Ga₂NbTa₂ (space group P4/mbm, No. 127), Ti-on-Ta substitution (Ti_{Ta}), sublattice concentration 1/12; r2SCAN+SOC; density of electronic states g(E) within roughly 0.4 eV on either side of the Fermi level 0.388 states/eV per atom
(100)-oriented InPSr surface (space group P4/nmm, No. 129), 4.3 Å thick; TM; IP 3.5 eV
Cu₃Nb₄ (space group Cmmm, No. 65); HISS; density of electronic states g(E) within roughly 0.4 eV on either side of the Fermi level 0.657 states/eV per atom
α-manganese(II) sulfide; HSE06; largest atomic spin magnetic moment 4.561 Bohr magnetons [measured: ordered moment 4.54 μB (powder, for Mn, 4.2 K, neutron diffraction)]
Ga₂Rh₂Sr (space group P4/nmm, No. 129); MACE-MPA-0 (machine-learned potential); single-crystal elastic constant C44 32.68 GPa; Poisson's ratio (Voigt–Reuss–Hill average) 0.351; longitudinal wave speed cL in a polycrystal 4.002 km/s; transverse sound velocity vt of the polycrystalline aggregate 1.916 km/s; θD from the mean sound velocity 238.1 K
Al₄GaIn₃N₈ (space group Pm, No. 6), neutral N vacancy (V_{N}) (site 1 of 8), 32-atom cell, chemical potentials of the pure elements; PET-OMat-S (machine-learned potential); ΔEf 3.4 eV
AsBa₂GePt₆ (space group R-3m, No. 166); PET-MAD-S 1.6 (machine-learned potential); V/N 22 A^3/atom
Hf₂Mg₂Ti (space group I4/mmm, No. 139); LDA (remark: doubtful: it includes the strain energy of another functional's geometry); formation energy from the elements 0.0 eV/atom